Q: What does r2SCAN give for Ba3Sr3Ir3AlGa2 (space group Cm)?
A: The formation energy is -0.48 eV/atom.

Task: estimate the HSE06 result for a neutral N vacancy (next to 2 Mo, 1 Ti and 3 Zr) in Zr3TiMo2N6 (space group P-1) (36-atom cell, from the pure elements) (remark: doubtful: it includes the strain energy of another functional's geometry).
Answer: formation energy 2.95 eV

Task: estimate the WC result for the (100) surface of TiCu2 (space group Cmcm) (7.9 Å film).
Answer: work function 4.73 eV

Q: What does PBEsol+DMFT give for a Fe-on-Co substitution in CoPtNi2 (space group I4/mmm) (1 in 8)?
A: The largest lasting moment of a d shell in the paramagnet is 2.657 μB and the largest instantaneous moment of a d shell is 2.852 μB.

Task: estimate the BEEF-vdW result for Ti8In2N4SeS (space group Imm2).
Answer: density of states within about 0.4 eV of the Fermi level 0.536 states/eV per atom

Q: What does HSE06 give for an Au-on-Co substitution (next to 10 Co and 2 Cu) in Co6Cu (space group C2/m) (1 in 30) (remark: doubtful: it includes the strain energy of another functional's geometry)?
A: The substitution energy is 0.60 eV.

Q: What does r2SCAN+D4 give for Cd2Si2AsP3 (space group C2) (remark: doubtful: it includes the strain energy of another functional's geometry)?
A: The formation energy is -0.25 eV/atom.

Q: What does PET-OMAD-S (machine-learned potential) give for Cd substituting for Al (site 1 of 6) in RuCu3Al6 (space group P3m1) (1 in 18)?
A: The substitution energy is 0.72 eV.

Q: What does HSE06 give for the (100) surface of Hg5S2Se2Te (space group I-4m2) (6.5 Å film)?
A: The computed smallest direct gap is 1.252 eV.

Q: What does PBEsol give for the (110) surface of Rh5NiAl4 (space group P4/mmm) (4.2 Å film)?
A: The work function is 4.90 eV.

Q: What does r2SCAN+SOC give for an Ag-on-Nb substitution in L10 NbIr (1 in 16)?
A: The density of states within about 0.4 eV of the Fermi level is 0.809 states/eV per atom.

Q: What does TM give for the (010) surface of Ni3CuSn3 (space group Cm) (10.1 Å film)?
A: The density of states within about 0.2 eV of the Fermi level is 0.697 states/eV per atom.

Task: estimate the HSE06 result for Pb3CdTe4 (space group R-3m).
Answer: computed widest gap near the Fermi level 0.798 eV and computed gap between filled and empty levels 0.798 eV

Q: What does HSE06 give for Al5NP3As (space group Imm2)?
A: The computed smallest direct gap is 1.897 eV.

Q: What does r2SCAN give for the (11-20) surface of CoAuAgSn2 (space group P3m1) (4.3 Å film) (remark: doubtful: the cells may differ in a second way, such as a distortion that only some of them made, so their differences needn't come from the stated change)?
A: The surface energy is 0.53 J/m2.

Q: What does r2SCAN+SOC give for the (100) surface of Nb8Au (space group I4/mmm) (9.7 Å film)?
A: The density of states within about 0.2 eV of the Fermi level is 1.204 states/eV per atom.

Q: What does rev-vdW-DF2 give for a freestanding sheet of CdCl2-type CoCl2 (space group R-3m) (1 layer)?
A: The electron affinity is 6.27 eV.

Q: What does PBEsol give for a Li-on-Ag substitution in AgAl4 (space group I4/mmm) (1 in 5) (remark: doubtful)?
A: The density of states within about 0.4 eV of the Fermi level is 0.336 states/eV per atom.

Q: What does r2SCAN give for a Si-on-C substitution in Nb2GaC MAX phase (1 in 8)?
A: The lattice constant a is 3.192 Å, the lattice constant c is 13.49 Å, the mean distance from the doped site to its 6 nearest neighbours is 2.355 Å and the change in volume per atom is 3.023 %.

Q: What does r2SCAN+D3(BJ) give for a neutral Sb-site vacancy (site 1 of 2) in B5PAs2Sb2 (space group Imm2) (50-atom cell, from the pure elements)?
A: The formation energy is 4.65 eV.

Task: estimate the PBEsol result for a Pb-on-Ag substitution (site 1 of 3) in Sr2Ag4SnGe3 (space group C222) (1 in 12).
Answer: density of states within about 0.4 eV of the Fermi level 0.359 states/eV per atom

Task: estimate the HSE06 result for Sc8Se7N (space group I4/mmm) (far pair).
Answer: density of states within about 0.4 eV of the Fermi level 0.415 states/eV per atom

Q: What does HSE06 give for an As-on-Ge substitution in Y8GaGe3Te4 (space group R-3m) (1 in 6)?
A: The density of states within about 0.4 eV of the Fermi level is 0.269 states/eV per atom.

Q: What does rVV10 give for a Sb-on-S substitution in 1T-PtS2 (1 in 18) (remark: doubtful)?
A: The net spin moment of the cell is 0.382 μB and the largest spin moment on one atom is 0.046 μB.

Q: What does vdW-DF3-opt1 give for the (101) surface of HfMo2Ga2 (space group P4/mbm) (10.6 Å film)?
A: The work function is 3.99 eV.

Task: estimate the r2SCAN result for a Na-on-Y substitution (site 1 of 2) in cubic Y2O3 (space group Ia-3) (1 in 16).
Answer: lattice constant a 10.64 Å, mean distance from the doped site to its 6 nearest neighbours 2.458 Å and change in volume per atom 0.717 %

Q: What does PBEsol+D3(BJ) give for the (100) surface of Sr5Se4Te (space group I4/m) (9.9 Å film)?
A: The computed band gap is 2.37 eV.

Task: estimate the HSE06 result for Ga2PSb (space group Pmc21).
Answer: elastic Debye temperature 337.6 K

Task: estimate the rVV10 result for ZrTe2 (space group R-3m).
Answer: formation energy -0.82 eV/atom
As measured, ZrTe2 (P-3m1) has a formation enthalpy of -294.1 kJ/mol (powder, 298.15 K, fluorine combustion calorimetry).

Q: What does r2SCAN give for InGa2Al2BAs6 (space group Cm)?
A: The electron effective mass is 0.08 m_e.

Task: estimate the BEEF-vdW result for the (001) surface of Fe3Co2Ni7 (space group C2) (18.1 Å film).
Answer: work function 5.21 eV

Q: What does HISS+SOC give for Ti substituting for Fe (site 2 of 2) in FeSi2 (space group Cmce) (1 in 8)?
A: The computed widest gap near the Fermi level is 0.453 eV and the computed gap between filled and empty levels is 0.453 eV.
Experiment gives undoped FeSi2 (β, Cmce) a band gap of 0.87 eV (pseudo-direct, approximate).